First-principles data

Zn₂LaAs₂ [P3̄m1]
functional: r²SCAN
calculated band gap: 0.0 eV

SrCuP [P63/mmc]
functional: r²SCAN
net spin moment: 0.0 μ_B/atom

Pt2In3Ga [P42/mcm]
functional: r2SCAN+rVV10
calculated density: 10.86 g/cm3
energy above the convex hull of competing phases: 23 meV per atom
cohesive energy Ec: 4.44 eV per atom
DOS at the Fermi level: 0.37 per eV per atom

Nb₂Hf₂C₃ [R3̄m]
functional: r²SCAN
net spin moment: 0.0 μ_B/atom

Pb₂NaBr₅ [I4/mcm]
functional: r2SCAN+rVV10
cell volume per atom: 30 Å3/atom

SrIn2P2 [R-3m]
functional: r2SCAN, averaged at 300 K
average hole effective mass: 0.18 m_0

Na6Ga19N18 [P3m1]
functional: r²SCAN
cell volume per atom: 14 Å3/atom

Ta₂SnSe₄ [R3̄m]
functional: r2SCAN+rVV10
exfoliation energy: 26.3 meV/Å^2

Pd₂CaGe₂ [I4/mmm]
functional: r²SCAN
localized surface plasmon resonance quality factor −ε1/ε2 at 633 nm: 0.53
reflectivity at 633 nm: 57 %
T_vis (daylight, 10 nm thick film): 47 %
reflectance difference between polarizations at 633 nm: 25 points
ωp,mid/ωp,max (principal values): 0.91

BaS3 [P-421m]
functional: HSE
calculated band gap: 2.5 eV
experiment: BaS3 (P-421m): band gap 2.51 eV (nanostructure, diffuse reflectance)

WO₃ [R3]
functional: G₀W₀@r2SCAN, before the exciton
calculated fundamental gap from G0W0 without electron–hole interaction: 3.63 eV

MnBaGe [P4/nmm]
functional: r2SCAN+rVV10
ΔEf: -0.6 eV per atom